Calculated properties

Q: What does r2SCAN+D3(BJ) give for Sn3SeS3Te2 in P3m1?
A: The mass per unit volume is 5.476 g/cm3, the mean nearest-neighbour distance is 2.703 Å, the lattice parameter a is 3.827 Å, the length of lattice vector c is 18.80 Å and the average distance from the Sn site to its 6 nearest neighbors is 2.728 Å.

Q: What does PET-MAD-S 1.6 (machine-learned potential) give for LaSF in P4/nmm (+0.5% biaxial strain in the (001) plane)?
A: The energy relative to the unstrained structure is 0.444 meV/atom and the average in-plane stress (σ_xx + σ_yy)/2 (tensile > 0) is 0.738 GPa.

Task: estimate the r2SCAN result for ZnAu3Y4 in P4/mmm (-2% biaxial strain in the (001) plane).
Answer: average DOS within approximately ±0.2 eV of the Fermi level 0.573 states/eV per atom and average in-plane stress (σ_xx + σ_yy)/2 (tensile > 0) -2.649 GPa

Q: What does WC give for Ag3LaSb2 in P-3m1 (remark: doubtful: it includes the strain energy of another functional's geometry)?
A: The ΔE_f is -0.4 eV atom⁻¹.

Q: What does HSE06 give for Fe4USi4 in I4/m (remark: not the ground state)?
A: The net magnetization is 0.2 μB/atom.

Task: estimate the r2SCAN+rVV10 result for Zr2STe3 in Pm.
Answer: calculated band-gap energy 0.0 eV

Task: estimate the HSE06 result for AlScBaO4 in Imma.
Answer: ΔE_f -3.0 eV atom⁻¹

Q: What does HSE06 give for BaNiCl6 in R-3m (at 2 GPa)?
A: The calculated minimum direct band gap is 0.901 eV and the median optical excitation energy is 2.779 eV.

Q: What does LDA give for GeTiO3 in Amm2 (remark: doubtful: it includes the strain energy of another functional's geometry)?
A: The ΔE_f is -2.5 eV atom⁻¹.

Task: estimate the WC result for HfSiO4 in Cmmm (on the lattice of TiSiO4).
Answer: average electron effective mass 0.59 m₀

Task: estimate the PBEsol result for In3AuCo2Ni4 in Pm (-0.75% biaxial strain in the (001) plane).
Answer: lattice parameter a 5.091 Å, lattice parameter b 3.989 Å, length of lattice vector c 7.410 Å, mass per unit volume 9.893 g/cm3, mean nearest-neighbour distance 2.447 Å and d_min(Co–first shell) 2.342 Å

Q: What does AM05 give for Zr4NiGaN2 in P-6m2?
A: The average DOS within approximately ±0.2 eV of the Fermi level is 0.693 states/eV per atom.

Task: estimate the PBEsol result for ordered Hf2.5Ti0.5CN2 in C2/m (+1.5% biaxial strain in the (001) plane, other dimensions held).
Answer: average DOS within approximately ±0.4 eV of the Fermi level 0.286 states/eV per atom, energy relative to the unstrained structure 10.55 meV/atom and average in-plane stress (σ_xx + σ_yy)/2 (tensile > 0) 9.705 GPa

Q: What does SCAN+rVV10 give for BiVLuO in Pmma?
A: The calculated band-gap energy is 0.0 eV.

Task: estimate the r2SCAN50 result for YIn2ScN4 in Pmm2 (on the lattice of ScGa2YN4).
Answer: calculated band-gap energy 5.1 eV

Q: What does CHGNet 0.3.0 (machine-learned potential) give for wurtzite ZnS in P6_3mc (-3% biaxial strain in the (11-20) plane) (remark: without LO-TO splitting)?
A: The highest-frequency Γ mode without LO–TO splitting is 314 cm⁻¹.
Experiment gives unstrained ZnS (F-43m) a highest zone-centre phonon of 277 cm⁻¹ (Raman scattering at room temperature).

Q: What does LDA+SOC give for Cu2Nb in Immm (remark: doubtful: it includes the strain energy of another functional's geometry)?
A: The ΔE_f is 0.1 eV atom⁻¹.

Q: What does r2SCAN+rVV10 give for Fe2S3N in Cc?
A: The net magnetization is 0.2 μB/atom.

Task: estimate the PET-OMAD-S (machine-learned potential) result for Rh3Au in Cmmm.
Answer: lowest zone-center optical phonon frequency (negative if imaginary) 89.29 cm⁻¹

Task: estimate the revTPSS result for Nb2SiC in P63/mmc.
Answer: average DOS within approximately ±0.2 eV of the Fermi level 0.344 states/eV per atom

Task: estimate the HSE06 result for CrNb7 in I4/mmm.
Answer: average DOS within approximately ±0.2 eV of the Fermi level 1.079 states/eV per atom

Task: estimate the PBEsol+D3 result for WZ AlAs (-1% uniaxial strain along [0001]).
Answer: directional harmonic mean hole mass ⟨1/m_h*⟩⁻¹ 0.268 m₀, energy relative to the unstrained structure 0.939 meV/atom and axial stress under uniaxial loading (tensile positive) -1.429 GPa

Task: estimate the LDA result for Ca4SnGeSe6 in C2/m (remark: doubtful).
Answer: average electron effective mass 0.14 m₀

Q: What does r2SCAN give for CuSiF6 in P-1?
A: The calculated band-gap energy is 1.1 eV.

Q: What does PET-OMat-S (machine-learned potential) give for Pt6CrW in Pmm2?
A: The B_0 is 248 GPa.

Task: estimate the PET-OMat-S (machine-learned potential) result for Co7Ni2 in Immm.
Answer: cell volume per atom 11 Å³/atom

Q: What does PBEsol give for Ga2Co4FeMn in P4/mmm (remark: without LO-TO splitting)?
A: The highest-frequency Γ mode without LO–TO splitting is 305 cm⁻¹.

Q: What does r2SCAN+D3(BJ) give for C12H10CuN12 in P-1 (+0.75% biaxial strain in the (001) plane)?
A: The highest spin magnetic moment among all atomic sites is 0.679 Bohr magnetons, the energy relative to the unstrained structure is 0.103 meV/atom and the average in-plane stress (σ_xx + σ_yy)/2 (tensile > 0) is 0.209 GPa.

Q: What does r2SCAN give for C15 Cr2Nb in Fd-3m (+1% uniaxial strain along [110])?
A: The average DOS within approximately ±0.2 eV of the Fermi level is 1.014 states/eV per atom, the energy relative to the unstrained structure is 0.654 meV/atom and the axial stress under uniaxial loading (tensile positive) is 1.660 GPa.

Task: estimate the PBEsol result for Cu2Ni3Pt in P-3m1.
Answer: lowest zone-center optical phonon frequency (negative if imaginary) 88.35 cm⁻¹

Task: estimate the PET-OMAD-S (machine-learned potential) result for Zn3AuPdNi in I4/mmm.
Answer: cell volume per atom 13 Å³/atom

Q: What does HSE06+D3 give for C4H8N2O4 in C2/m (+2.4% shear strain between [100] and [010]) (remark: doubtful)?
A: The average electron effective mass is 1.71 m₀.